According to DFT (r2SCAN), Tb3GaTe2 [C2/m] has a volume of 28.6 Å^3/atom.
At the r2SCANh level, AgIn3As2Te2 [Fmm2] shows a volume of 31.1 Å^3/atom.
According to DFT (r2SCAN), SrZn$_{2}$O$_{3}$ [Cmc2$_{1}$] has a volume of 14.2 Å^3/atom.
According to DFT (r2SCAN), BaSrAuSi$_{3}$ [Cmme] has a volume of 24.9 Å^3/atom.
When Sr2TaN3 (C2/c) is measured, the volume is 17.68 Å³/atom (diffraction). According to hybrid DFT (HSE06), Sr2TaN3 [C2/c] has a volume of 17.8 Å^3/atom.
Experimentally, HfPt (Pm-3m) has a volume of 16.85 Å³/atom (diffraction). According to DFT (r2SCAN), HfPt [P$\bar{3}$m1] (spin polarization neglected) has a volume of 18.3 Å^3/atom.
At the DFT (r2SCAN) level, Na$_{2}$Ga$_{2}$Ge [Cmcm] shows a volume of 23.4 Å^3/atom.
At the DFT (r2SCAN) level, Sr7SiN6 [Pbcn] shows a volume of 18.3 Å^3/atom.
Experiment gives Rb3Mn2Cl7 (I4/mmm) a volume of 27.78 Å³/atom (diffraction). According to r2SCAN+U+rVV10, Rb3Mn2Cl7 [I4/mmm] has a volume of 27.5 Å^3/atom.
According to hybrid DFT (HSE06), MgZrN$_{2}$ [R$\bar{3}$m] has a volume of 11.4 Å^3/atom.
At the DFT (r2SCAN) level, BaAu$_{2}$Cd$_{3}$ [C2/m] shows a volume of 25.7 Å^3/atom.
At the DFT (r2SCAN) level, Ti$_{5}$Bi$_{4}$ [I4/m] shows a volume of 24.0 Å^3/atom.